PBEsol predicts that CuSi2 (No. 123) has an average volume per atom of 13.8 Å³ per atom.
LDA gives CsInBr2 (R-3m) an average volume per atom of 37.5 Å³ per atom.
As measured, MgI2 (P-3m1) has a volume of 34.18 Å³/atom (150 K, diffraction). PET-OMat-S (machine-learned potential) predicts that MgI2 (No. 122) (remark: doubtful: it relaxed to a cell whose proportions differ from the given one's by over 8%) has an average volume per atom of 47.0 Å³ per atom.
WC gives SiGe2P4 (No. 227) a formation energy from the elements of 0.20 eV atom⁻¹.
PBEsol gives Zr2TiAu (No. 123) (remark: without LO-TO splitting) a highest Γ-point phonon frequency of 244 1/cm.
r²SCAN gives PdCo3GeSi3 (No. 146) an average volume per atom of 11.8 Å³ per atom.
r2SCAN+SOC gives MgCuAl (No. 189) a density of states N(E) averaged over approximately E_F ± 0.2 eV of 0.326 states/eV per atom.
PBEsol gives PdSb2 (No. 58) a θ_D^el of 236.1 K.
PET-MAD-S 1.6+D3(BJ) (machine-learned potential) gives HfNb2O7 (No. 205) (6 GPa) an average volume per atom of 14.9 Å³ per atom.
PBEsol predicts that RuLiZn2 (No. 123) has a K_0 of 129 GPa.
MS-B86bl gives Ag4CuAu3As4 (No. 121) a density of states N(E) averaged over approximately E_F ± 0.4 eV of 0.350 states/eV per atom.
BEEF-vdW gives In4AsPSb2 (No. 8) a G_VRH of 21.56 GPa, a Hill Young's modulus E_H of 54.97 GPa, a Γ-point frequency of the computational cell's topmost phonon branch of 278.5 1/cm, a Poisson's ratio (Voigt–Reuss–Hill average) of 0.275, a hardness (Vickers, empirical estimate) of 3.255 GPa and an aggregate compressional wave velocity V_P of 3.678 km/s.
optB88-vdW predicts that CrP4 (No. 71) has a calculated E_g of 0.00 eV.
HISS gives CaThF6 (No. 225) a calculated E_g of 9.84 eV.
RPA@r2SCAN predicts that YZr2Ni2 (I4/mmm) has a formation energy from the elements of -0.22 eV atom⁻¹.
r²SCAN predicts that ZnB2O4 (No. 15) has a lowest optical phonon frequency at Γ (imaginary shown as negative) of 131.4 1/cm.
HSE06 predicts that Ca2In3GaTe8 (No. 6) has an average volume per atom of 33.9 Å³ per atom.
LDA gives Sr2CdO3 (No. 139) a C33 of 231.0 GPa, a C44 of 56.14 GPa, a Poisson's ratio (Voigt–Reuss–Hill average) of 0.265, an aggregate compressional wave velocity V_P of 5.732 km/s, a speed of sound (shear waves, polycrystal) of 3.241 km/s and a θ_D^el of 434.3 K.
r²SCAN gives ScIr2Al3 (No. 191) (at the lattice parameters of YIr2Al3) a ρλ along the c-axis of 8.608 10⁻¹⁶ Ω m².
HSE06 predicts that Mo2Co (No. 140) (remark: without LO-TO splitting) has a highest Γ-point phonon frequency of 364 1/cm.
r2SCAN+D3(BJ) predicts that InScB2N4 (No. 121) has a lowest optical phonon frequency at Γ (imaginary shown as negative) of 216.0 1/cm, an average electronic part of the relative permittivity of 7.108, an orientationally averaged refractive index in the long-wavelength limit of 2.666 and a birefringence (n_e − n_o) of 0.392.
r²SCAN gives TaNbIn (I4mm) a phonon-limited in-plane resistivity ρ_ab at 300 K of 19.33 micro-ohm cm, a phonon-induced electrical resistivity in the c direction at 300 K of 90.97 micro-ohm cm, a λ of 0.413 and an electronic mean free path ℓ at 300 K of 5.139 nm.
PBEsol predicts that K2CaH3F (No. 71) ((001) biaxial strain, ε = -1%) has a lowest optical phonon frequency at Γ (imaginary shown as negative) of 65.99 1/cm.
r²SCAN predicts that Tl2PdCl3Br (Amm2) (+1.6% uniaxial strain along [001]) has an ε(0) of 11.8.
r2SCAN+rVV10 gives ScAlN2 (I41/amd) (-4.5% biaxial strain in the (110) plane) an E_strain of 79.99 meV/atom and a mean in-plane normal stress in the tension-positive convention of -30.21 GPa.
PET-MAD-S 1.6 (machine-learned potential) predicts that YBi3O4Se2 (No. 38) ((001) biaxial strain, ε = -1%) has an E_strain of 2.486 meV/atom and a mean in-plane normal stress in the tension-positive convention of -2.203 GPa.
PBEsol predicts that Co4P4SeS3 (No. 146) has an aggregate compressional wave velocity V_P of 7.849 km/s, a speed of sound (shear waves, polycrystal) of 4.840 km/s and a θ_D^el of 675.3 K.
revPBE0 predicts that ScGaN2 (R-3m) has a calculated direct band gap of 4.849 eV.
PBEsol gives ZrAgZn2 (F-43m) a C44 of 49.13 GPa, a direction-averaged Drude plasma frequency of 5.040 eV, a bulk resistivity × MFP, directional mean of 12.83 10⁻¹⁶ Ω m², a Poisson's ratio (Voigt–Reuss–Hill average) of 0.386, an aggregate compressional wave velocity V_P of 4.360 km/s and a speed of sound (shear waves, polycrystal) of 1.877 km/s.
r2SCAN+D3(BJ) gives Ti3Se4Te2 (No. 156) a mass per unit volume of 5.585 g/cc, a mean nearest-neighbour distance of 2.591 Å, a lattice constant a of 3.607 Å, a c-axis lattice parameter of 18.86 Å and a mean distance d_avg of the 6 nearest atoms from the Ti site of 2.619 Å.
PBEsol predicts that Y2TiNbSi2 (P-4m2) (remark: without LO-TO splitting) has a highest Γ-point phonon frequency of 313 1/cm.
HSE06 gives Pb3CdSe2Te2 (R-3m) a calculated direct band gap of 1.182 eV.